Computed values

SnZnAgRu in F-43m, no. 216 by GGA-PBEsol (remark: doubtful: differences from other cells or methods may come from unequal k-meshes, smearings or other settings; without LO-TO splitting) => top zone-centre optical mode 172 cm⁻¹
Sn<sub>2</sub>PtSrSi in I4mm, no. 107 by PET-OMat-S (machine-learned potential) (remark: without LO-TO splitting) => top zone-centre optical mode 354 cm⁻¹
MoTi<sub>2</sub> in Cmcm, no. 63 by r²SCAN (remark: without LO-TO splitting) => top zone-centre optical mode 264 cm⁻¹
W<sub>2</sub>Ta<sub>3</sub> in R-3m, no. 166 by r²SCAN (remark: without LO-TO splitting) => top zone-centre optical mode 187 cm⁻¹
rhombohedral Sb in R-3m, -1.5% biaxial strain in the (10-10) plane by HSE12s (remark: without LO-TO splitting) => top zone-centre optical mode 167 cm⁻¹; vs measured: Sb (R-3m): highest zone-centre phonon 150 cm⁻¹ (at room temperature, by Raman spectroscopy, on crystalline antimony of 99.999% purity)
Ag2ZnGeS2Te2 in Fmm2, on the lattice of Ag2ZnSnS2Te2 by r²SCAN (remark: without LO-TO splitting) => top zone-centre optical mode 293 cm⁻¹
ordered Zn<sub>2</sub>Si<sub>0.5</sub>Ge<sub>0.5</sub>O<sub>4</sub> in F-43m, no. 216 by r²SCAN (remark: without LO-TO splitting) => top zone-centre optical mode 797 cm⁻¹
Ga<sub>2</sub>MnBaGe in P4/mmm, no. 123, -1.2% (100) biaxial strain by MACE-MPA-0 (machine-learned potential) (remark: without LO-TO splitting) => top zone-centre optical mode 297 cm⁻¹